Within GGA-PBE, Y3ScCu4 in Im-3m (+3% (001) biaxial strain, out-of-plane dimension fixed) is found to have a calculated E_gap of 0.0 eV.
Within GGA-PBEsol, La2AgGa in P4/mmm (6 GPa) is found to have a unit cell dimension a of 3.530 Å, a unit-cell parameter c of 7.610 Å, a mass density of 7.976 g/cc and an average nearest-neighbor distance ⟨d_NN⟩ of 3.123 Å.
SnSi3O8 in C2/m was studied in GGA-PBE, where its reciprocal of the direction-averaged inverse hole effective mass equals 1.377 m_0.
HgSO4 in F-43m was studied in HSE06@PBE, where its calculated E_gap equals 3.6 eV. In experiments on HgSO4 (Pmn21), the band gap is 4.13 eV (298 K, UV-Vis-NIR transmittance).
Within MACE-MPA-0 (machine-learned potential), Ti3W3Al2C4 in P3m1 (remark: without LO-TO splitting) is found to have an ω_max(Γ) of 699 1/cm.
Within GGA-PBEsol, GeSi2 in Imm2 is found to have a lowest optical phonon frequency at Γ (imaginary shown as negative) of 97.11 1/cm.
Within GGA-PBE, wurtzite indium phosphide is found to have a mass density of 4.581 g/cc, an average nearest-neighbor distance ⟨d_NN⟩ of 2.577 Å, a unit cell dimension a of 4.206 Å, a unit-cell parameter c of 6.900 Å and a mean distance d_avg of the 4 nearest atoms from the P site of 2.579 Å. Experimentally, InP (F-43m) has a density of 4.81 g/cm³. Experimentally, InP (P63mc) has a = 4.142, c = 6.801 Å (nanostructure, X-ray diffraction).
Within GGA-PBE, Sr2CoMnO5 in P4/mmm (uniaxial strain ε = +1.2% along [001]) is found to have a unit cell dimension a of 5.468 Å, a unit-cell parameter c of 3.827 Å, a mass density of 5.356 g/cc, an average nearest-neighbor distance ⟨d_NN⟩ of 2.073 Å, a shortest O–neighbor distance in the first coordination shell of 1.878 Å and a longest O–neighbour distance in the first coordination sphere of 1.988 Å.
Within revPBE+D3, Zn6S3Te2Se in P31m is found to have a heat of formation of -0.7 eV per atom.
LiNbO3-type lithium tantalate was studied in r²SCAN, where its calculated E_gap equals 4.2 eV. Measurements on it find a band gap of 4.7 eV.
Within GGA-PBE, CsCl-type MnHg in Pm-3m is found to have a magnetic moment per atom of 0.0 μB per atom.
Within LDA, Zn3S2Te in P3m1 (+2% isotropic strain within the (0001) plane) is found to have a calculated E_gap of 0.3 eV.